Simulation summary

[r2SCAN] orthorhombic MgTa₂O₆ (magnesium tantalate) [Imm2]: volume = 12.1 Å³/atom [experiment: MgTa2O6 (P42/mnm): volume = 11.38 Å³/atom (diffraction)]
[HSE06] rhombohedral KYS₂ [R3̄m]: calculated Eg (direct) = 4.096 eV
[LDA] tetragonal Cs₂K₂Mg₄SbAs₃ [I4mm]: volume = 28.7 Å³/atom
[r2SCAN] Ti2CuPd5 [I4/mmm], -1.2% biaxial strain in the (001) plane: volume = 14.4 Å³/atom